First-principles data

Ti2HfO6 [P2_1/c], no spin; HSE06; calculated bandgap energy: 4.18 eV
HfCdN2 [P3m1]; DD-r2SCANH with spin-orbit coupling; calculated bandgap energy: 2.19 eV
ZrLu2O5 [Cmcm]; r2SCAN0; calculated bandgap energy: 6.77 eV
La2PdO4 [Cmce]; r²SCAN; calculated bandgap energy: 0.37 eV
Tl2GaTi(AsO4)3 [Cc]; HSE06; calculated bandgap energy: 2.84 eV
MnPbO3 [R3m]; r2SCAN+U; calculated bandgap energy: 0.00 eV
TiFe2O5 [C2/c]; HSE06; calculated bandgap energy: 3.43 eV [experimental value: TiFe2O5 (Cmcm): band gap = 2.2 eV]
LiNa2C16Te [R-3m]; r²SCAN; calculated bandgap energy: 0.00 eV
RuFeP8 [P-1]; HSE06; calculated bandgap energy: 1.45 eV
YBO3 [R-3c]; HSE06; calculated bandgap energy: 7.05 eV
NaGdTi2O6 [Cmc21]; HSE06; calculated bandgap energy: 4.14 eV
Ru4RhPdAg6Zn3Ge2Si [P4mm]; r²SCAN; calculated bandgap energy: 0.00 eV
Ir3InS6 [I4_1/amd]; HSE06; calculated bandgap energy: 1.49 eV
Lu3GdO6 [Ia-3]; HSE06; calculated bandgap energy: 5.31 eV
AlSi8As [R3m]; r2SCAN+rVV10; calculated bandgap energy: 0.71 eV
PbSn5O12 [Cmmm]; HSE06; calculated bandgap energy: 2.23 eV
Sn4Ag3KGe3Si3As12 [P1]; HSE06; calculated bandgap energy: 0.45 eV
nacaphite (Na2CaPO4F); r²SCAN; calculated bandgap energy: 5.59 eV
ordered Hf0.75Zr0.25O2 [P1]; r²SCAN; calculated bandgap energy: 4.42 eV
Ga2ZnGeN4 [I-42m]; HSE06; calculated bandgap energy: 3.04 eV [experimental value: Ga2ZnGeN4 (alloy, P63mc): band gap = 3.02 eV]
TlGaGeSiO6 [I41/a]; r²SCAN; calculated bandgap energy: 4.59 eV
AlGaMg2Li2N4 [P2_1]; HSE06; calculated bandgap energy: 4.05 eV
ScGe2SbTe6 [R3]; HSE06; calculated bandgap energy: 1.39 eV
SiF2 [Cmcm]; HSE06; calculated bandgap energy: 3.05 eV
V2SiO5 [Fddd]; r2SCANh; calculated bandgap energy: 2.16 eV
Bi4Cd2Mg2Li3Na [P-42m]; HSE06 (remark: without spin-orbit coupling); calculated bandgap energy: 0.25 eV
Be3MgGeN4 [P3m1]; DD-r2SCANH with spin-orbit coupling; calculated bandgap energy: 3.26 eV
BeScAsS [P3m1]; G0W0 with spin-orbit coupling; calculated bandgap energy: 1.32 eV
K2GaAlSe4 [C2/c]; HSE06; calculated bandgap energy: 3.10 eV
SnPt2Sc2Te [I-42d]; r²SCAN; calculated bandgap energy: 0.72 eV
LuHgF5 [C2/c]; PBE0; calculated bandgap energy: 5.57 eV
AlGa3La2N6 [P1]; r²SCAN; calculated bandgap energy: 2.04 eV